crystal & symmetry & case & measured & method & remark & result \\
\hline
AuAg$_6$ & R$\bar{3}$, rhombohedral & - & - & PET-OMat-S (machine-learned potential) & - & ΔH$_f$ 0.0 eV/atom \\
Cu & - & (111) slab, 4.2 Å thin film & - & RPBE & - & D(E) averaged from about 0.2 eV below to about 0.2 eV above E$_F$ 0.350 states/eV per atom \\
ordered Mg$_{0.5}$Zn$_{0.5}$O & P4/mmm, tetragonal & - & - & PBE0 & doubtful: it includes the strain energy of another functional's geometry & enthalpy of mixing ΔH$_{mix}$ from the Fm$\bar{3}$m end members MgO and ZnO -4.261 meV atom⁻¹ \\
ordered W$_{0.5}$Mo$_{0.5}$Te$_2$ & Pm, monoclinic & - & - & vdW-DF-cx & - & D(E) averaged from about 0.4 eV below to about 0.4 eV above E$_F$ 0.334 states/eV per atom \\
ordered AlSe$_{0.5}$S$_{0.5}$ & Pmn2$_1$, orthorhombic & (100) slab, 5.6 Å thin film & - & DFT (LDA) & - & calculated direct gap E$_g$,dir 1.003 eV \\
GeSb2S2Te2 & R3m & sheet, 1 layer & - & rev-vdW-DF2 & - & mean nearest-neighbour distance 2.795 Å; out-of-plane distance between the outermost atoms 10.40 Å; a-axis lattice constant 4.067 Å \\
TaInSe$_2$ & P3m1, trigonal & - & - & DFT-PBEsol & - & a-axis lattice constant 3.389 Å; unit cell dimension c 9.230 Å \\
Co2Si-type Ni$_2$Ge & - & (100) slab, 5.2 Å thin film & - & DFT-PBE & - & work function 4.6 eV \\
AsP & C2, monoclinic & 2D slab, 3-layer & bulk AsP (alloy, Cmce): band gap = 0.23 eV (FTIR absorption) & r2SCAN+D3(BJ) & - & calculated direct gap E$_g$,dir 0.223 eV \\
LiTi3S6 & P-3m1 & neutral Li-on-S antisite (site 3 of 3), 40-atom cell, from the pure elements & - & DFT-PBEsol & doubtful: it includes the strain energy of another functional's geometry & defect formation enthalpy ΔH$_f$ 3.9 eV \\
Ga$_2$NP & P3m1, trigonal & (11$\bar{2}$0) slab, 3.5 Å thin film & - & DFT-PBEsol & - & surface formation energy 0.4 J/m2 \\
Pb7S6Se & C2/m & (100) surface, 8.6 Å film & - & DFT-r2SCAN & - & calculated direct gap E$_g$,dir 0.968 eV \\
rock-salt AlSb & Fm-3m & - & - & DFT-PBEsol & doubtful & D(E) averaged from about 0.4 eV below to about 0.4 eV above E$_F$ 0.494 states/eV per atom \\
L11 NiCu & - & (11$\bar{2}$0) slab, 7.4 Å thin film & - & DFT-PBE & - & D(E) averaged from about 0.2 eV below to about 0.2 eV above E$_F$ 1.203 states/eV per atom \\
C11b NbSi2 & I4/mmm & Mo substituting for Nb, 1 in 9 & - & DFT-PBEsol & - & D(E) averaged from about 0.4 eV below to about 0.4 eV above E$_F$ 0.317 states/eV per atom \\
ordered Ge$_{0.5}$Si$_{0.5}$O$_2$ & Pc, monoclinic & - & - & PBE0@PBE & - & calculated electronic band gap 6.9 eV \\